Simulation summary

| formula | space group | case | method | remark | result | experiment |
|---|---|---|---|---|---|---|
| MgO | Fm-3m | N on O's site, charge +1, spin 1, about D3d symmetry, nucleus: N with 6 Mg at 2.22 Å, part of the defect and with the most spin | r2SCAN on HSE06 geometries | - | quadrupole coupling eQVzz/h of ¹⁴N -6.78 MHz; net spin on the atom (in its Voronoi cell) 1.430 electrons | - |
| scission of surface-bound CHC(O)CHC into surface-bound CCHCO and CH on Mo(110) | - | - | harmonic transition-state theory on rev-vdW-DF2 | this method missed its lab check on barriers | log10 of the forward rate constant in s⁻¹ (200 °C) 7.0; log10 of the forward rate constant in s⁻¹ (300 °C) 8.1; log10 of the forward rate constant in s⁻¹ (400 °C) 9.0; log10 of the backward rate constant in s⁻¹ (300 °C, per site at unit coverages) 2.2 | - |
| Mo3B2 | P4/mbm | - | r2SCAN+rVV10//rev-vdW-DF2 | not checked against measurements | harmonic free energy of formation at 200 °C -0.429 eV/atom; harmonic free energy of formation at 300 °C -0.431 eV/atom; harmonic free energy of formation at 400 °C -0.433 eV/atom | - |
| (0001) face of alpha-quartz SiO2 bearing 9.7 fluorine atoms per square nanometer | - | etch step (*O)2SiF2 + CF4(g) → (*O)SiF3 + *OCF3 (CF4 breaking the Si-O back bond), 1.44 nm² cell | r2SCAN+rVV10 | - | zero-point correction to the activation barrier (from the adsorbed state) 0.00 eV; zero-point correction to the transition-state energy (relative to the separated reactants) 0.01 eV; zero-point correction to the adsorption energy before reaction 0.01 eV; zero-point correction to the reaction energy (from the separated reactants to the product) 0.04 eV | - |
| CaZrO3 perovskite | - | (001) film at -3% biaxial strain, space group P21/m, pseudocubic axes a ≤ b, single domain at 0 K and fixed strain | r2SCAN+rVV10 with PBEsol's Born charges and ε∞ | not checked against measurements | permittivity between fields of ±1 MV/cm (normal to the film) 40.6; polarization induced by 1 MV/cm (normal to the film) 3.51 μC/cm²; energy density stored at 1 MV/cm (normal to the film) 1.73 J/cm³ | - |
| rocksalt TaC | Fm-3m, #225 | - | RPBE | not checked against measurements; the phonons aren't converged | electron-phonon coupling constant λ 0.868; transport electron-phonon coupling constant λ_tr 1.18; logarithmic average phonon energy ω_log 19.7 meV | electron–phonon coupling constant = 0.65 (rock salt, powder, by McMillan's formula, specific heat and Tc with McMillan formula) |
| amorphous InGaZnO4 (cooled at 270 K/ps) | - | O atom (bonded to 2 In and 2 Zn; 2.97 Å from the defect) at an O vacancy holding one H (charge +1; as H on metal; the missing O was bonded to 1 In and 2 Zn; nearest metals Zn at 1.8 Å, In at 2.2 Å, Zn at 2.3 Å, In at 2.8 Å and Ga at 3.1 Å) | DFT-r2SCAN | not checked against measurements; a learned potential made the glass; includes a lasting rearrangement of the glass; without the cell's charged background, about 0.2 eV higher per unit of positive charge; with the core hole its sign may differ | initial-state O 1s binding-energy shift (relative to its element's mean in the defect-free film) -0.19 eV; initial-state O 1s binding-energy shift (relative to the same atom without the defect) 0.26 eV | - |
| EtCpH/Ru(10-15) | - | EtCpH: 1-ethylcyclopentadiene | optB88-vdW//rev-vdW-DF2 | the same calculation in rev-vdW-DF2 missed its lab check on binding energies | harmonic free energy of adsorption at 10 Pa (200 °C) -1.56 eV; harmonic free energy of adsorption at 10 Pa (300 °C) -1.26 eV; harmonic free energy of adsorption at 10 Pa (400 °C) -0.97 eV | - |
| TiSi2 | Fddd, #70 | randomly distributed Si_Ti substitutional defects, 11.9 per 100 lattice sites, or 36% of the Ti sites | DFT-PBEsol | the lattice partly rebuilt itself on relaxing; a cell changed shape, which a film might not allow; not fully relaxed | density 3.75 g/cm³; volume change from the perfect crystal with as many sites (uncertain by 0.5 points or more) 3.9 % | - |
| the reaction Al(CH3CH(CH2)CH3)3(g) + Co(Me-amd)2(g) → CoAl(s) + CH3CH(CH3)CH3(g) + 2 CH3C(CH2)CH3(g) + 1/4 CH3CCH(g) + 13/4 CH3CN(g) + 3/4 HCN(g) + 15/4 H2(g) | - | Me-amd: N,N'-dimethylacetamidinate | r2SCAN+rVV10//rev-vdW-DF2 | this method missed its lab check, putting depositions too far uphill | electronic reaction energy 4.35 eV; reaction free energy with each gas at 1 bar (200 °C) -2.80 eV; reaction free energy with each gas at 1 bar (300 °C) -4.04 eV; reaction free energy with each gas at 1 bar (400 °C) -5.29 eV | - |
| non-crystalline In–Ga–Zn oxide with [In]:[Ga]:[Zn] = 2:1:1 | - | O atom (bonded to 3 In and 1 Ga; 3.10 Å from the defect) at an O vacancy holding two H (charge +2; as one H on metal and a hydroxyl; the missing O was bonded to 3 In; nearest metals In at 1.9 Å, In at 2.1 Å, In at 2.3 Å, In at 3.1 Å and Ga at 3.3 Å) | HSE06 on r2SCAN geometries | such values missed their lab check; a learned potential made the glass | quadrupole coupling C_Q of ¹⁷O -1.56 MHz | - |
| a free-standing (-101) film of 8 cation layers cut from monoclinic (P21/c) HfO2 | - | with 1 HF taken up on each face per 35 Å² cell | r2SCAN+rVV10 | not checked against measurements; sensitive to the arrangement of H | magnitude of the difference between its faces' vacuum levels 0.01 eV; change in ionisation energy from the bare film (from the bulk band edge, mean of both faces) 0.63 eV | - |